DFT results

| compound | symmetry | functional | result | measured |
|---|---|---|---|---|
| InN | Pm$\bar{3}$n, cubic | r²SCAN | atomic volume 19.1 Å3/atom | InN (P63mc): volume = 15.39 Å³/atom (diffraction) |
| RbLuYSbO$_6$ | C2, monoclinic | r²SCAN0 | optical dielectric constant 2.98; min ω$_{opt}$(Γ) 34 1/cm; top of the phonon spectrum at Γ with the LO–TO correction applied 763 1/cm | - |